Experiment gives WS2 (R3m) a band gap of 2.56 eV (film, 1 layer, UPS and inverse photoemission). A sheet of 3R-WS2 [R3m] (3 layers) was studied in LDA, where its calculated band gap equals 1.1 eV.
An atomically thin sheet of InSbSe2Te was studied in r²SCAN, where its calculated band gap equals 0.8 eV.
When WMoS2Se2 (alloy, P63/mmc) is measured, the optical gap is 1.74 eV (nanostructure, UV-Vis absorbance). An atomically thin sheet of monoclinic WMoS2Se2 [Cm] (3-layer slab) was studied in PBE+D3(BJ), where its calculated band gap equals 1.0 eV.
The (010) surface of Hf2TiCN2 [Imm2] (9.0 Å film) was studied in WC, where its calculated band gap equals 0.0 eV.